First-principles data

crystal	symmetry	case	lab value	functional	remark	result
In5AlAs6	P3m1	-	-	DFT-r2SCAN	-	lattice constant a 4.257 Å; lattice constant c 21.03 Å; density 5.286 g/cm³; mean distance to the nearest neighbour 2.593 Å; shortest distance from In to its first shell of neighbours 2.624 Å; longest distance from In to its first shell of neighbours 2.660 Å
Si₇C	Pmm2	-1.2% uniaxial deformation along [010]	-	DFT-r2SCAN	-	lattice constant a 3.636 Å; lattice constant b 7.264 Å; lattice constant c 5.193 Å; density 2.525 g/cm³; mean distance to the nearest neighbour 2.130 Å; shortest distance from Si to its first shell of neighbours 1.929 Å
LiTiNO	Pmmn	-	-	DFT-r2SCAN	-	lattice constant a 2.962 Å; lattice constant b 4.058 Å; lattice constant c 6.041 Å; density 3.879 g/cm³; mean distance to the nearest neighbour 2.015 Å
AgZn₃InS₅	P1	at 4 GPa	-	DFT-r2SCAN	-	lattice constant a 6.335 Å; lattice constant b 6.664 Å; lattice constant c 10.21 Å; density 4.719 g/cm³; mean distance to the nearest neighbour 2.322 Å; shortest distance from In to its first shell of neighbours 2.428 Å
TiNbAl2	P4/mmm	-	-	DFT-r2SCAN	-	lattice constant a 3.980 Å; lattice constant c 4.106 Å; density 4.971 g/cm³; mean distance to the nearest neighbour 2.814 Å
Ta₂WMoN₄	P3m1	-	-	DFT-r2SCAN	-	lattice constant a 2.878 Å; lattice constant c 11.58 Å; density 13.94 g/cm³; mean distance to the nearest neighbour 2.188 Å
β-TaNO	-	(010) in-plane biaxial strain of +0.8%	TaNO (baddeleyite (monoclinic), P21/c): a = 4.967, b = 5.035, c = 5.183 Å (300 K, powder XRD, on the paper's own axes)	DFT-r2SCAN	-	lattice constant a 5.012 Å; lattice constant b 5.007 Å; lattice constant c 5.228 Å; density 10.83 g/cm³; mean distance to the nearest neighbour 2.022 Å; shortest distance from O to its first shell of neighbours 2.006 Å
AlB₂N₃	P3m1	at 4.5 GPa	-	DFT-r2SCAN	-	lattice constant a 2.737 Å; lattice constant c 6.735 Å; density 3.443 g/cm³; mean distance to the nearest neighbour 1.586 Å; shortest distance from B to its first shell of neighbours 1.517 Å; longest distance from B to its first shell of neighbours 1.667 Å
KLiSe	P4/nmm	-	a = 4.517, c = 7.241 Å (diffraction)	DFT-PBEsol	-	lattice constant a 4.457 Å; lattice constant c 7.189 Å; density 2.907 g/cm³; mean distance to the nearest neighbour 2.851 Å; mean distance from Se to its 4 nearest neighbours 2.625 Å
Ga₂Al₄P₃As₃	P3m1	-	-	DFT-r2SCAN	-	lattice constant a 3.929 Å; lattice constant c 19.41 Å; density 3.616 g/cm³; mean distance to the nearest neighbour 2.399 Å
wurtzite beryllium sulphide	-	(0001) in-plane biaxial strain of +2%	unstrained BeS (ZnS type, F-43m): density 2.36 g/cm³	DFT-r2SCAN	-	lattice constant a 3.506 Å; lattice constant c 5.630 Å; density 2.276 g/cm³; mean distance to the nearest neighbour 2.119 Å; shortest distance from Be to its first shell of neighbours 2.119 Å; longest distance from Be to its first shell of neighbours 2.140 Å
In₄GaP₄As	Imm2	-	-	DFT-r2SCAN	-	lattice constant a 4.132 Å; lattice constant b 4.133 Å; lattice constant c 29.41 Å; density 4.814 g/cm³; mean distance to the nearest neighbour 2.518 Å
Hf2TiSe3Te3	P3m1	at 2 GPa	-	r2SCAN+D3(BJ)	-	lattice constant a 3.742 Å; lattice constant c 18.84 Å; density 7.449 g/cm³; mean distance to the nearest neighbour 2.706 Å; shortest distance from Hf to its first shell of neighbours 2.636 Å; longest distance from Hf to its first shell of neighbours 2.854 Å
ZnAl2Se4	P-42m	-0.75% uniaxial strain along [110]	unstrained ZnAl2Se4 (I-4): density 4.37 g/cm³ (direct experimental density, not x-ray)	DFT-r2SCAN	-	lattice constant a 5.428 Å; lattice constant c 5.660 Å; density 4.334 g/cm³; mean distance to the nearest neighbour 2.414 Å; shortest distance from Zn to its first shell of neighbours 2.457 Å; longest distance from Zn to its first shell of neighbours 2.459 Å
In2TaNbO8	P2	+1.5% biaxial strain in the (010) plane	-	DFT-r2SCAN	-	lattice constant a 4.923 Å; lattice constant b 5.710 Å; lattice constant c 5.240 Å; density 7.121 g/cm³; mean distance to the nearest neighbour 1.967 Å; shortest distance from Ta to its first shell of neighbours 1.901 Å
Cu₂PbTe₃	Imm2	-	-	DFT-r2SCAN	-	lattice constant a 4.358 Å; lattice constant b 13.28 Å; lattice constant c 6.177 Å; density 6.663 g/cm³; mean distance to the nearest neighbour 2.628 Å
2H-SiC	P63mc	+0.8% biaxial strain in the (11-20) plane	unstrained SiC (2H (wurtzite), P63mc): a = 3.08, c = 5.05 Å; unstrained SiC (2H wurtzite, P63mc): density 3.2 g/cm³ (single crystal, X-ray density, X-ray diffraction)	DFT-r2SCAN	-	lattice constant a 3.092 Å; lattice constant c 5.089 Å; density 3.177 g/cm³; mean distance to the nearest neighbour 1.888 Å; shortest distance from Si to its first shell of neighbours 1.888 Å; longest distance from Si to its first shell of neighbours 1.910 Å
Ta₃NbRh₄In₂	Amm2	(010) in-plane biaxial strain of -0.8%	-	DFT-r2SCAN	-	lattice constant a 4.417 Å; lattice constant b 4.490 Å; lattice constant c 16.91 Å; density 12.64 g/cm³; mean distance to the nearest neighbour 2.695 Å; shortest distance from Nb to its first shell of neighbours 2.654 Å
Co₂CuIn	P4/mmm	-	-	DFT-r2SCAN	-	lattice constant a 3.661 Å; lattice constant c 4.045 Å; density 9.074 g/cm³; mean distance to the nearest neighbour 2.589 Å; mean distance from Co to its 12 nearest neighbours 2.681 Å
Sn₃PtS₆Se₂	P3m1	-2.4% uniaxial deformation along [112̄0]	-	r2SCAN+D3(BJ)	-	lattice constant a 3.664 Å; lattice constant c 23.70 Å; density 5.518 g/cm³; mean distance to the nearest neighbour 2.531 Å; shortest distance from Sn to its first shell of neighbours 2.548 Å; longest distance from Sn to its first shell of neighbours 2.670 Å
CsNbCl6	R-3	-	-	DFT-HSE06	doubtful: two programs disagree under PBEsol	lattice constant a 9.970 Å
MgAgAs-type LuNiSb	-	at 4 GPa	LuNiSb (F-43m) at ambient pressure: a = 6.226 Å (295 K, powder X-ray diffraction)	DFT-PBEsol	-	lattice constant a 6.113 Å; density 10.33 g/cm³; mean distance to the nearest neighbour 2.647 Å; shortest distance from Lu to its first shell of neighbours 2.647 Å; longest distance from Lu to its first shell of neighbours 2.647 Å; change in volume -3.387 %
ScInF₄	C2/c	-	-	DFT-r2SCAN	-	lattice constant a 13.42 Å; lattice constant b 5.235 Å; lattice constant c 5.734 Å; density 4.045 g/cm³; mean distance to the nearest neighbour 2.082 Å; β of the conventional cell 106.1 °
pyrochlore Lu2V2O7	Fd-3m	-	a = 9.933 Å (X-ray diffraction)	DFT-r2SCAN	-	lattice constant a 9.899 Å; density 7.722 g/cm³; mean distance to the nearest neighbour 1.987 Å; shortest distance from Lu to its first shell of neighbours 2.143 Å; longest distance from Lu to its first shell of neighbours 2.143 Å
HfZrN₂	P6₃/mmc	-	-	DFT-r2SCAN	-	lattice constant a 3.192 Å; lattice constant c 10.77 Å; density 10.40 g/cm³; mean distance to the nearest neighbour 2.253 Å; shortest distance from Zr to another atom 2.347 Å
CaLu₂O₄	Fd3̄m	-	CaLu2O4 (CaFe2O4 type, Pnma): density 8.09 g/cm³ (single crystal, X-ray diffraction)	DFT-r2SCAN	-	lattice constant a 9.426 Å; density 7.202 g/cm³; mean distance to the nearest neighbour 2.239 Å
Al₅N₃O₃	Pmm2	-	-	DFT-r2SCAN	-	lattice constant a 3.058 Å; lattice constant b 9.285 Å; lattice constant c 4.369 Å; density 3.010 g/cm³; mean distance to the nearest neighbour 1.792 Å
Ag4Zn2InGa	Cmmm	-	-	DFT-r2SCAN	-	lattice constant a 5.827 Å; lattice constant b 7.905 Å; lattice constant c 5.917 Å; density 9.099 g/cm³; mean distance to the nearest neighbour 2.857 Å
PdPt₂Sb₂	R3̄m	-1% uniaxial deformation along [11̄00]	-	DFT-r2SCAN	-	lattice constant a 4.005 Å; lattice constant c 21.31 Å; density 12.35 g/cm³; mean distance to the nearest neighbour 2.653 Å; shortest distance from Pd to its first shell of neighbours 2.793 Å; longest distance from Pd to its first shell of neighbours 2.813 Å
CaAgZnSi₂	I4̄m2	(001) in-plane biaxial strain of +1.5%	-	DFT-r2SCAN	-	lattice constant a 4.253 Å; lattice constant c 10.38 Å; density 4.765 g/cm³; mean distance to the nearest neighbour 2.597 Å; shortest distance from Ca to its first shell of neighbours 3.222 Å; longest distance from Ca to its first shell of neighbours 3.356 Å
Ga₂Al₃P₂Sb₃	R3m	at 3 GPa	-	DFT-HSE06	-	lattice constant a 4.092 Å; lattice constant c 50.49 Å; density 4.407 g/cm³; mean distance to the nearest neighbour 2.454 Å; shortest distance from P to its first shell of neighbours 2.347 Å; longest distance from P to its first shell of neighbours 2.449 Å
Ta₂ZrCN₂	Pm	-	-	DFT-r2SCAN	-	lattice constant a 5.235 Å; lattice constant b 2.988 Å; lattice constant c 5.383 Å; density 11.09 g/cm³; mean distance to the nearest neighbour 2.114 Å; mean distance from Zr to its 6 nearest neighbours 2.277 Å